Simulation summary

According to DFT (r2SCAN), the Ta-W compound Ta3W (space group Pm-3n) has a formation energy of 0.02 eV/atom. At the r²SCAN+rVV10 level, the yttrium niobium sulfide Y2NbS5 (space group Pnma) shows a states at Fermi level of 0.19 per eV per atom. According to DFT (r2SCAN), the francium potassium arsenide FrK2As (space group P-3m1) has a net magnetic moment of 0.00 μB/atom. In the lab, Fe2CoSi (F-43m) shows a saturation moment per atom of 1.22 μB (polycrystal, 5 K, SQUID magnetometry at 5 T). According to DFT-PBEsol, the iron cobalt silicide Fe2CoSi (space group Cmcm) (remark: the magnetic order is undecided) has a net magnetic moment of 1.11 μB/atom. At the DFT-PBEsol level, Li4TaV2Mo5N12 (space group P321) shows a formation energy of -0.94 eV/atom. At the r²SCAN+rVV10 level, Be3Sb2P4 (space group C2/m) shows a formation energy of -0.23 eV/atom. At the DFT (r2SCAN) level, the copper silicide Cu5Si2 (space group P21/m) shows a density of 7.57 g/cm³, an energy above competing phases of 48 meV/atom, a cohesive energy of 4.14 eV/atom and a states at Fermi level of 0.22 per eV per atom. According to DFT (r2SCAN), Y4CoSi2 (space group P21) has a largest atomic moment of 1.30 μB, a magnetisation of 0.00 T, a size of the spin polarisation at Fermi level of 0.00 % and a lead of parallel spins over the best other order of -9 meV per magnetic atom. At the r²SCAN+U level, the manganese aluminum zirconium oxide MnAlZrO5 (space group P-1) shows a formation energy of -3.10 eV/atom. At the DFT (r2SCAN) level, the indium germanide In7Ge3 (space group P-3) shows a density of 6.64 g/cm³, a cohesive energy of 2.81 eV/atom and a states at Fermi level of 0.32 per eV per atom. At the r²SCAN+rVV10 level, the gallium rhenium iodide GaReI6 (space group P-1) shows a calculated least direct gap of 0.72 eV. According to DFT (r2SCAN), the V-Mn-Zn compound V5Mn2Zn3 (space group Pmma) (remark: the magnetic order is undecided) has a net magnetic moment of 0.05 μB/atom.